{"compound": "HfZnAl2", "space_group": "#123", "method": "DFT (r2SCAN)", "phonon-limited resistivity at 300 K [μΩ cm]": 6.3}
{"compound": "Ag3TaS2Te2", "space_group": "#5", "method": "DFT (PBEsol)", "electron effective mass [electron masses]": 0.57}
{"compound": "BeCu2Cl4", "space_group": "#121", "system": "at 16 GPa", "method": "DFT (PBEsol)", "remark": "without LO-TO splitting", "highest zone-center phonon [cm⁻¹]": 636}
{"compound": "BaCd3Sn2O8", "space_group": "Pm", "method": "hybrid DFT (HSE06)", "calculated band gap [eV]": 2.42}
{"compound": "Ti2Pt2Ni2InAl", "space_group": "P-4m2", "system": "at 6 GPa", "method": "DFT (r2SCAN)", "remark": "without LO-TO splitting", "highest zone-center phonon [cm⁻¹]": 346}
{"compound": "CsAgCdO2", "space_group": "#12", "system": "on the lattice of CsNaCdO2", "method": "hybrid DFT (HSE06)", "calculated smallest direct gap [eV]": 1.374}
{"compound": "chalcopyrite copper aluminium disulphide", "system": "+3% biaxial strain in the (110) plane", "method": "hybrid DFT (HSE06)", "lowest optical phonon at the zone centre (negative if imaginary) [cm⁻¹]": 73.15}
{"compound": "TiHfTaGe6", "space_group": "#3", "method": "DFT (PBEsol)", "formation energy [eV per atom]": -0.47}
{"compound": "lithium tetraselenophosphate (Li3PSe4)", "space_group": "#31", "method": "r2SCAN+D3(BJ)", "mean electronic relative permittivity": 4.545, "long-wavelength refractive index (mean over directions)": 2.132}
{"compound": "CsNdS2", "space_group": "#166", "method": "DFT (r2SCAN)", "volume [Å³ per atom]": 31.3}
{"compound": "Y2Zn2Al4SiGe", "space_group": "#38", "method": "PET-OMat-S (machine-learned potential)", "volume [Å³ per atom]": 18.6}
{"compound": "KVCl6", "space_group": "#148", "system": "on the lattice of RbVCl6", "method": "hybrid DFT (HSE06)", "calculated band gap [eV]": 2.00}
{"compound": "distrontium silicate (Sr2SiO4)", "space_group": "#70", "method": "MACE-MPA-0 (machine-learned potential)", "formation energy [eV per atom]": -3.15, "lab value": "Sr2SiO4 (orthorhombic, Pnma): formation enthalpy -2305 kJ/mol (298 K)"}
{"compound": "tetragonal magnesium difluoride", "method": "PET-MAD-S 1.6 (machine-learned potential)", "volume [Å³ per atom]": 10.8, "lab value": "volume 10.88 Å³/atom (diffraction)"}
{"compound": "HfZrCu2", "space_group": "#99", "method": "DFT (r2SCAN)", "remark": "without LO-TO splitting", "highest zone-center phonon [cm⁻¹]": 206}
{"compound": "gallium orthoniobate (GaNbO4)", "space_group": "#63", "method": "MACE-MPA-0 (machine-learned potential)", "remark": "without LO-TO splitting", "highest zone-center phonon [cm⁻¹]": 849}